compound, symmetry, case, theory, remark, bulk modulus K [GPa], experimental value
Cu2 I1 N1, I-4m2, -, PET-MAD-S 1.6 (machine-learned potential), -, 74, -
Co3 Ge2 Mo3 Si1, P-6, -, MACE-MPA-0 (machine-learned potential), -, 221, -
Cd3ZnSSe3, R3m, -, PBE, -, 50, -
Al5 As2 P3, Imm2, -, PET-OMAD-S+D3(BJ) (machine-learned potential), -, 81, -
rutile GeO2, P42/mnm, on the lattice of VO2, PET-OMat-S (machine-learned potential), doubtful: it relaxed to a cell whose proportions differ from the given one's by over 8%, 153, "unstrained GeO2 (rutile, P42/mnm): bulk modulus = 265 GPa"
B2 NiAl, Pm-3m, -, PBE, -, 160, bulk modulus = 158 GPa
Hf1 N2 O1 Si1, Cc, -, MACE-MPA-0+D3(BJ) (machine-learned potential), -, 88, -
Si5C3Ge2, R3m, -, PET-OMAD-S (machine-learned potential), -, 127, -
Cd1 Hg3 S3 Te1, P3m1, -, Stillinger-Weber (force field), -, 58, -
Hg4 S1 Se2 Te1, P3m1, with the lattice vectors of Cd4SSe2Te, PBE, -, 47, -
sulvanite-type Cu3TaS4, -, -, PBEsol, -, 46, -
Al1 In2 N6 Sc2 Y1, Cm, -, PET-OMat-S (machine-learned potential), -, 126, -
Hg5 S3 Se2, I-4m2, with the lattice vectors of Cd5S3Se2, PET-OMat-S (machine-learned potential), -, 53, -
TiMoN2, Pmm2, -, SevenNet-0 (machine-learned potential), -, 377, -
C5 Si5 Sn1 V1, Cm, -, PET-OMat-S (machine-learned potential), -, 165, -
Al1 N2 Ti1, P3m1, -, MACE-MPA-0 (machine-learned potential), -, 177, -
SiGe, Pmma, -, PBE, -, 75, -
S1 Te2 Zn3, P3m1, -, PET-OMAD-S+D3(BJ) (machine-learned potential), -, 60, -
Nb1 O6 Sn2, P-3m1, -, MACE-MPA-0 (machine-learned potential), doubtful: it relaxed to a cell whose proportions differ from the given one's by over 8%, 109, -
Mg1 Pb1 S2, P4/mmm, -, PET-OMat-S (machine-learned potential), -, 59, -
Ge1 Sc2 Se2 Te2, P1, -, PET-OMat-S (machine-learned potential), -, 25, -
Nb1 O6 Sn1 Sr2, P4/mmm, -, PBEsol, -, 124, -
Ag1 Mo1, Cmmm, -, PET-MAD-S 1.6 (machine-learned potential), -, 155, -
PbSi6C7, R3m, -, MACE-MPA-0 (machine-learned potential), -, 208, -
Co1 Ni1 Sn2, P-3m1, -, PBE, -, 112, -
Al1 Fe1 La2 O6, R-3, -, PET-OMat-S (machine-learned potential), -, 63, -
Cu, Fm-3m, -, GFN1-xTB (tight binding), -, 72, bulk modulus = 142 GPa (isothermal)
Mo1 O8 W3, P-6m2, -, rVV10, -, 110, -
Al2 As1 P1, Pmn21, -, PBEsol+D3(BJ), -, 84, -
cubic ZrN, -, -, PBE, -, 253, bulk modulus = 248 GPa
Pb2GaSbO6, P4/mmm, -, PET-OMat-S (machine-learned potential), -, 143, -
Ag2 Cu1 Sn1, P3m1, -, SevenNet-0 (machine-learned potential), -, 81, -